formula, symmetry, case, functional, remark, result, measured
wurtzite-structure AlN containing 12.5 at.% zinc and 12.5 at.% titanium relative to total cations, -, "stress-free, one quasi-random Al36Zn6Ti6N48 cell", LDA, not checked against measurements, lattice constant a 3.134 angstrom; c 4.961 angstrom, -
perovskite SrZrO3, -, "(110) film at 0% biaxial strain, space group P-1, pseudocubic axes a ≤ b", LDA, not checked against measurements, a 4.047 angstrom; b-axis length 4.061 angstrom; lattice constant c 4.055 angstrom; formula-unit volume 66.65 Å^3; average cation–anion–cation bond angle between linked octahedra 154.2 degrees; greatest deviation of any interaxial angle from 90° 0.3 degrees, -
polar orthorhombic (Pca21) HfO2 with Sr on 3.12% of the cation sites and compensating vacancies on 1.56% of the O sites, -, "(111) film at +2% biaxial strain, one quasi-random Hf31SrO63 cell", r2SCAN, not checked against measurements, lattice constant a 5.308 angstrom; b-axis lattice constant 5.077 angstrom; c 5.115 angstrom, -
perovskite CaTiO3 with 2 Ga for Ti and 1 O vacancy in 8 formula units, -, "lowest arrangement found, stress-free, space group Pm, pseudocubic axes a ≤ b ≤ c", LDA, not checked against measurements, a 3.757 angstrom; b-axis length 3.766 angstrom; lattice constant c 3.770 angstrom; formula-unit volume 53.34 Å^3; average cation–anion–cation bond angle between linked octahedra 152.8 degrees; greatest deviation of any interaxial angle from 90° 1.1 degrees, -
"Al0.75Sc0.25N:Ga (33.3 cat%), layered hexagonal structure with the layers fixed flat", -, "stress-free, one quasi-random Al20Ga16Sc12N48 cell", PBEsol, -, lattice constant a 3.410 angstrom; c 4.379 angstrom, -
wurtzite AlN with 25% Sc on the cation sublattice, -, "(0001) film at -2% biaxial strain, one quasi-random Al36Sc12N48 cell", LDA, not checked against measurements, lattice constant a 3.139 angstrom; c 5.049 angstrom, -
rutile TiO2, -, "(001) film at +0.5% biaxial strain, space group I212121, the ideal rutile cell's axes a ≤ b", r2SCAN+rVV10, not checked against measurements; its symmetry isn't settled, a 4.607 angstrom; b-axis length 4.607 angstrom; lattice constant c 2.942 angstrom; formula-unit volume 31.21 Å^3, -
NaCl-type MgO with 4 Be substituted for Mg per 16 formula units, -, "one quasi-random cell, (001) film clamped to the lattice of TiN, space group P1, pseudocubic axes a ≤ b", LDA, not checked against measurements, a 4.164 angstrom; b-axis length 4.166 angstrom; lattice constant c 4.109 angstrom; formula-unit volume 17.81 Å^3; greatest deviation of any interaxial angle from 90° 1.4 degrees, -
"ZrO2:Cd (Pca2₁, 6.25% cation-site substitution, 3.12% of O sites vacant for charge balance)", -, "stress-free, one quasi-random Zr30Cd2O62 cell", r2SCAN, not checked against measurements, lattice constant a 5.286 angstrom; b-axis lattice constant 5.071 angstrom; c 5.136 angstrom, -
"Hf0.5Zr0.5O2:La (Pca2₁, 18.8% cation-site substitution, 4.69% of O sites vacant for charge balance)", -, "stress-free, one quasi-random Hf13Zr13La6O61 cell", HSE06, not checked against measurements; the polar phase is strongly distorted, lattice constant a 5.306 angstrom; b-axis lattice constant 5.149 angstrom; c 5.207 angstrom, -
layered hexagonal (held flat) AlN with Lu on 16.7% of the cation sites, -, "clamped to the wurtzite phase's (0001) plane at -1% biaxial strain, one quasi-random Al40Lu8N48 cell", r2SCAN+rVV10, not checked against measurements, lattice constant a 3.175 angstrom; c 4.628 angstrom, -
L12 Pt3Ag, Pm-3m, -, r2SCAN, -, a 3.9686 angstrom, a = 3.89 Å (L1_2)
wurtzite Al0.75Sc0.25N with 16.7% Ga on the cation sublattice, -, "stress-free, one quasi-random Al28Sc12Ga8N48 cell", LDA, -, lattice constant a 3.207 angstrom; c 5.003 angstrom, -
polar Pca2₁ phase of Hf0.5Zr0.5O2 with 9.38 cat.% Ce, -, "stress-free, one quasi-random Zr15Hf14Ce3O64 cell", r2SCAN, -, lattice constant a 5.295 angstrom; b-axis lattice constant 5.092 angstrom; c 5.123 angstrom, -
B2 LiHg, -, -, r2SCAN, -, a 3.297 angstrom, "a = 3.294 Å (CsCl type (B2), at 50.9 at.% Li)"
rutile TiO2 with 2 Y_Ti and 1 V_O per 8-f.u. cell, -, "lowest arrangement found, (110) film clamped to the lattice of RuO2, space group Cm, the ideal rutile cell's axes a ≤ b", LDA, not checked against measurements; the rutile cell is partly reconstructed; for one orientation of the dopants, a 4.538 angstrom; b-axis length 4.816 angstrom; lattice constant c 3.083 angstrom; formula-unit volume 33.05 Å^3; greatest deviation of any interaxial angle from 90° 11.1 degrees, -
layered hexagonal (held flat) AlN with Zn on 6.25% of the cation sites and W on 2.08% of the cation sites, -, "stress-free, one quasi-random Al44Zn3WN48 cell", r2SCAN+rVV10, not checked against measurements, lattice constant a 3.300 angstrom; c 4.187 angstrom, -
wurtzite AlN with 20.8% Sc on the cation sublattice, -, "stress-free, one quasi-random Al38Sc10N48 cell", LDA, -, lattice constant a 3.180 angstrom; c 4.957 angstrom, -
"Al0.83Sc0.17N:Ga (8.33 cat%), layered hexagonal structure with the layers fixed flat", -, "stress-free, one quasi-random Al36Sc8Ga4N48 cell", r2SCAN, -, lattice constant a 3.366 angstrom; c 4.254 angstrom, -
zinc blende GaN with Ca on 16.7% of the cation sites and Si on 16.7% of the cation sites, -, "stress-free, one quasi-random Ga32Ca8Si8N48 cell", LDA, not checked against measurements, lattice constant a 4.514 angstrom, -
Zn-doped rocksalt AlN with 6.25% cation substitution and charge-compensating vacancies on 2.08% of the nitrogen sites, -, "stress-free, one quasi-random Al45Zn3N47 cell", PBEsol, not checked against measurements, lattice constant a 4.064 angstrom, -
buckhornite (Pb2BiAuTe2S3), -, axes a < c < b, r2SCAN, "without dispersion, so weakly bound layers or chains may lie too far apart", a 4.100 angstrom; cell length b 12.461 angstrom; lattice constant c 9.581 angstrom, "a = 4.1, b = 12.372, c = 9.344 Å (293 K, diffraction, on the paper's own axes)"
"Hf0.5Zr0.5O2:La (Pca2₁, 6.25% cation-site substitution, 1.56% of O sites vacant for charge balance)", -, "(111) film at +1% biaxial strain, one quasi-random Hf15Zr15La2O63 cell", r2SCAN+rVV10, not checked against measurements, lattice constant a 5.300 angstrom; b-axis lattice constant 5.088 angstrom; c 5.127 angstrom, -
"ZrO2:La (Pca2₁, 6.25% cation-site substitution, 1.56% of O sites vacant for charge balance)", -, "(111) film at -2% biaxial strain, one quasi-random Zr30La2O63 cell", r2SCAN+rVV10, not checked against measurements, lattice constant a 5.254 angstrom; b-axis lattice constant 5.062 angstrom; c 5.116 angstrom, -